In$_{5}$Bi$_{3}$ (space group R3m, #160); PBE+D3; theoretical band gap 0.00 eV [experimental value: In5Bi3 (I4/mcm): band gap = 0 eV (a metal, no gap)]
NaLaTi2O6 (space group Amm2), +2.4% biaxial strain in the (010) plane; DFT (PBE); conduction-band effective mass 0.81 m_e
Mg$_{2}$Zn$_{2}$S$_{3}$Se (space group P1, #1), Cm order with 58% unlike pairs; DFT (r2SCAN); volume per atom 21.9 Å^3/atom
wurtzite ZnSe (space group P6$_{3}$mc, #186); DFT (LDA); energy difference ΔE with respect to the zincblende phase 5.23 meV/atom